GGA-PBEsol run on K₂AgAs [Cmcm] (remark: doubtful) finished: average high-frequency dielectric constant = 7.194, directionally averaged long-wavelength refractive index = 2.682
r2SCAN meta-GGA run on Ge₉Si₇ [Pm], neutral Ge-site vacancy (site 8 of 9), 32-atom cell, Ge-rich (remark: doubtful: it includes the strain energy of another functional's geometry) finished: formation energy = 3.1 eV
SevenNet-0 (machine-learned potential) run on Ba₃Sr₃Pb₂S₂ [P4̄m2] finished: average volume per atom = 38 Å3/atom
GGA-PBEsol run on CdHg2Te3 [C2], Bi substituting for Te (2-fold site), 8.33% Bi finished: theoretical largest energy gap near the Fermi level = 0.282 eV, theoretical energy separation between the highest filled and lowest empty states = 0.000 eV
GGA-PBE run on WMoC₂ [Imm2], (100) slab, 8.8 Å film finished: specific surface energy = 3.6 J m-2
GGA-PBE run on InSc2N3, (10-10) film, about 11 Å thick ({211} on the underlying cubic axes), with Sb for the outermost N finished: average distance from each atom to its closest neighbor = 2.242 Å, out-of-plane distance between the outermost atoms = 13.46 Å, nearest-neighbour separation between a substitutional atom and the host film = 2.910 Å
GGA-PBEsol run on K2AlBZrO6 [R3m] (remark: doubtful: it includes the strain energy of another functional's geometry) finished: ΔH_mix relative to K₂B₂ZrO₆ (R3̄m) and K₂Al₂ZrO₆ (R3̄m) = 27.81 meV atom⁻¹
GGA-PBEsol run on WGe₂ [I4/mmm], (001) slab, 12.3 Å film finished: work function φ = 4.5 eV
GGA-PBEsol run on AgAu2 [Immm], (010) surface, 8.2 Å film finished: work function φ = 4.9 eV
MACE-MPA-0 (machine-learned potential) run on PtNiGe [I4̄m2], (100) slab, 3.9 Å film (remark: doubtful) finished: specific surface energy = 1.2 J m-2
GGA-PBEsol run on Y2TaNbO8 [P1] finished: average volume per atom = 12 Å3/atom
WC run on luzonite-type InGa₃As₄, substitutional Cd on the Ga site, 1 in 12 finished: theoretical energy separation between the highest filled and lowest empty states = 0.000 eV
r2SCAN+rVV10 run on Ge4S2SeTe [Pm] finished: lattice parameter a = 4.582 Å, lattice parameter b = 3.795 Å, cell length c = 10.93 Å, β (conventional cell) = 90.09 degrees
DFT-LDA run on CdI2-type MgCl₂, 2D sheet, 3 layers finished: cleaving energy = 0.2 J m-2
DFT-LDA run on In₂SeS [P3̄m1], 2D sheet, 1 layer finished: hole effective mass mh* harmonically averaged over directions = 3.674 mₑ
WC run on Na₃SI [Pm3̄m] finished: modulus of rigidity (Hill average) = 12.39 GPa, Young's modulus (Voigt–Reuss–Hill average) = 30.94 GPa, single-crystal elastic constant C11 = 47.94 GPa, single-crystal elastic constant C12 = 6.77 GPa, single-crystal elastic constant C44 = 8.71 GPa
MS2 run on Hf3TaS3Se5 [Pm], sheet, 2 layers finished: theoretical Eg = 0.0 eV
PW91 run on AgAlTe₂ [Pm] finished: electronic DOS in a window of about ±0.4 eV centered on the Fermi energy = 0.462 states/eV per atom
r2SCAN meta-GGA run on MoNiP [P6̄2m], substitutional As on the P site (3-fold site), 1 in 9 (remark: doubtful: it includes the strain energy of another functional's geometry) finished: substitution energy E_sub = 1.2 eV
DFT-LDA run on MgCd₂SeTe₂ [P3m1], (112̄0) slab, 4.5 Å film finished: valence band maximum below the vacuum level = 5.9 eV
MACE-MPA-0 (machine-learned potential) run on GaB₂P₃ [I4̄m2], substitutional Si on the P site (next to 2 B), 1 in 15 finished: substitution energy E_sub = 0.8 eV
EAM (force field) run on Co₂Cu₂Al [Imm2], (110) slab, 6.2 Å film finished: specific surface energy = 1.5 J m-2
r2SCAN meta-GGA run on YLuB₄C₄ [P4/m] finished: electronic DOS in a window of about ±0.4 eV centered on the Fermi energy = 0.159 states/eV per atom
GGA-PBEsol run on PtNiGeSi [Pmc21] finished: average volume per atom = 14 Å3/atom
HSEsol run on ceria (CeO₂) finished: theoretical lowest direct bandgap = 3.558 eV; vs experiment: smallest direct gap 3.37 eV (fluorite, powder, diffuse reflectance)
HSE06@PBE run on wurtzite ZnO, (101̄0) slab, 8.4 Å film finished: electron affinity χ = 4.7 eV; vs experiment: electron affinity 4.6 eV (single crystal, (10-10) face, sputtered and annealed, extrapolated to time zero after annealing, ARUPS)
HSE06@PBE run on InSe [Pnnm], (001) slab, 4.1 Å film (remark: doubtful) finished: theoretical Eg = 1.8 eV; vs experiment: bulk InSe (phase not stated): band gap 1.3 eV (298 K, direct, bulk)
GGA-PBEsol run on D03 Fe₃Ni finished: bulk elastic modulus = 207 GPa
MACE-MPA-0 (machine-learned potential) run on Sc₂AlN₃ [C2/m], (100) slab, 4.6 Å film finished: specific surface energy = 2.5 J m-2
PET-OMat-S (machine-learned potential) run on HfIrSi₂ [Pmn2₁] finished: lowest ω_opt(Γ) (< 0 if imaginary) = 83.28 1/cm
r2SCAN meta-GGA run on Ge₇Si₅ [P1], neutral H interstitial defect, 24-atom cell, Si-rich (remark: doubtful: it includes the strain energy of another functional's geometry) finished: formation energy = 1.5 eV
r2SCAN meta-GGA run on vacancy-ordered double perovskite Cs₂SnBr₆, (111) slab, 12.5 Å film finished: specific surface energy = 0.1 J m-2